Calculated properties

At the r2SCAN+D4 level, hexagonal Ga2SeS [P6_3mc] (under biaxial strain of -1% in the (0001) plane) shows an electron effective mass of 0.50 electron masses.

At the GGA-PBEsol level, trigonal Co8Nb2MoTi [P3m1] shows a density of states within about 0.4 eV of the Fermi level of 1.506 states/eV per atom, a spin polarisation near the Fermi level of -3.93 % and a largest spin moment on one atom of 0.579 μB.

At the PET-MAD-S 1.6 (machine-learned potential) level, orthorhombic NbTaO5 [Pmc2_1] (under biaxial strain of +1.2% in the (010) plane) shows a volume of 18 Å³ per atom.

According to GFN1-xTB (tight binding), tetragonal In3PAs2 [I-4m2] has an elastic constant C44 of 21.45 GPa, a Poisson's ratio (Hill average) of 0.366, a Vickers hardness (empirical estimate) of 2.548 GPa, a longitudinal speed of sound in a polycrystal of 3.887 km/s, a transverse speed of sound in a polycrystal of 1.788 km/s and an elastic Debye temperature of 198.6 K.

At the GGA-PBEsol level, Fe3Co2Ni7 [Amm2] shows a density of states within about 0.4 eV of the Fermi level of 0.823 states/eV per atom, a spin polarisation near the Fermi level of -50.26 % and a largest spin moment on one atom of 2.750 μB.

At the GGA-PBEsol level, CuBS2 [I-42d] (+2.4% biaxial strain in the (001) plane) shows an electron effective mass of 0.43 electron masses.

At the GGA-PBEsol level, La2Au4GaSb [R-3m] (+2.4% biaxial strain in the (10-10) plane) shows a lattice constant a of 4.935 Å, a lattice constant c of 24.83 Å, a density of 11.63 g/cm³, a mean distance to the nearest neighbour of 2.885 Å, a shortest distance from La to its first shell of neighbours of 2.965 Å and a longest distance from La to its first shell of neighbours of 3.625 Å.

At the r²SCAN level, hexagonal GaInY2O6 [P-6m2] shows a hole mass (harmonic mean over directions) of 1.234 m_e.

At the vdW-DF2 level, NaAgF2 [P3m1] shows an electron effective mass of 0.64 electron masses.

According to revPBE, tetragonal ZrS [P4/nmm] (under biaxial strain of -2.25% in the (001) plane) has a density of states within about 0.2 eV of the Fermi level of 0.728 states/eV per atom and a mean in-plane stress, positive in tension of -4.553 GPa.

At the GGA-PBEsol level, In2NSb [R3m] shows a volume of 24 Å³ per atom.

At the GGA-PBEsol level, monoclinic Mn2STe [Pm] (remark: doubtful: the gap is so narrow that the bands may be inverted) shows an electron effective mass of 5.04 electron masses.

In the lab, InN (P63mc) shows a band gap of 0.7 eV (photoluminescence). According to HSE03, InN has a theoretical band gap of 0.5 eV.

Measurements on TiS2 (C2/m) find a volume of 39.12 Å³/atom (diffraction). At the GGA-PBEsol level, tetragonal TiS2 [I-42d] shows a volume of 24 Å³ per atom.

At the PBE0@PBE level, monoclinic SnSiO4 [P2_1] (under biaxial strain of -0.5% in the (010) plane) shows a theoretical smallest direct gap of 5.142 eV.

According to GGA-PBEsol, orthorhombic NiFeB [Ima2] (pressurized to 4 GPa) has a lattice constant a of 4.172 Å, a lattice constant b of 4.977 Å, a lattice constant c of 4.950 Å, a density of 8.100 g/cm³, a mean distance to the nearest neighbour of 2.107 Å and a shortest distance from B to its first shell of neighbours of 2.086 Å.

At the PBE+D3 level, tetragonal In5P4As [I-4] (remark: without LO-TO splitting) shows a highest zone-center phonon of 333 cm⁻¹.

According to r2SCAN0+D4, monoclinic Li2N2S3O3 [C2] (+2% [100] uniaxial strain) has a theoretical band gap of 2.2 eV.

Experiment gives AlAs (zinc blende, F-43m) a smallest direct gap of 2.9 eV (photoresponse of surface barrier contact). According to HSE, wurtzite AlAs has a theoretical smallest direct gap of 2.536 eV.

According to DFT-LDA, 1T-HfS2 [P-3m1] (+1% uniaxial strain along [1-100]) (remark: doubtful) has an electron effective mass of 0.53 electron masses.

In the lab, TiC (Fm-3m) at ambient pressure shows a = 4.318 Å (298 K). In the lab, TiC (face-centred cubic, Fm-3m) at ambient pressure shows a density of 4.93 g/cm³ (298 K). At the r²SCAN level, rock-salt TiC [Fm-3m] (at 9 GPa) shows a lattice constant a of 4.287 Å, a density of 5.050 g/cm³, a mean distance to the nearest neighbour of 2.143 Å, a shortest distance from Ti to its first shell of neighbours of 2.143 Å, a longest distance from Ti to its first shell of neighbours of 2.143 Å and a change in volume of -3.185 %.

Experimentally, Zr5Si3 (P63/mcm) has a volume of 18.71 Å³/atom (diffraction). According to SevenNet-l3i5 (machine-learned potential), Mn5Si3-type Zr5Si3 has a volume of 19 Å³ per atom.

At the GGA-PBE level, V2WCrN2 [P4mm] (on the lattice of Nb2WCrN2) (remark: doubtful) shows a density of states within about 0.2 eV of the Fermi level of 0.687 states/eV per atom.

According to DFT-LDA, PbMg5S3Se3 [Cm] has a volume of 25 Å³ per atom.

According to GGA-PBE, Ru4Pb3Si [R3] has a density of 12.11 g/cm³, a mean distance to the nearest neighbour of 2.529 Å, a lattice constant a of 7.573 Å, a lattice constant c of 8.727 Å and a mean distance from the Pb site to its 13 nearest neighbours of 3.045 Å.

At the WC level, trigonal AgLi2F3 [P-3m1] shows a volume of 10 Å³ per atom.

At the SevenNet-l3i5 (machine-learned potential) level, L12 PtCo3 (pressurized to 15 GPa) shows a volume of 11 Å³ per atom.

According to DFT-LDA, orthorhombic Sn3SO6 [Cmcm] has a volume of 16 Å³ per atom.

At the LAK level, LuCoMnSi2 [I-4m2] shows a density of states within about 0.2 eV of the Fermi level of 0.430 states/eV per atom, a spin polarisation near the Fermi level of 55.33 % and a largest spin moment on one atom of 3.003 μB.

According to PBE+D3(BJ), trigonal Zr2Hf3S10 [P-3m1] (under +1.5% shear between [1-100] and [11-20]) has an energy relative to the unstrained cell of 0.875 meV/atom and a shear stress of 0.870 GPa.

At the DFT-LDA level, rhombohedral Sn2AgIrHf2 [R3m] shows a hole mass (harmonic mean over directions) of 0.419 m_e, a shear modulus (Hill average) of 63.20 GPa, a Young's modulus (Hill average) of 165.1 GPa, an elastic constant C11 of 235.2 GPa and an elastic constant C12 of 100.4 GPa.

Measurements on unstrained Ni3Fe (Pm-3m) find a volume of 11.14 Å³/atom (diffraction). According to GGA-PBEsol, L12 Ni3Fe [Pm-3m] (under biaxial strain of -1% in the (001) plane) has a volume of 11 Å³ per atom.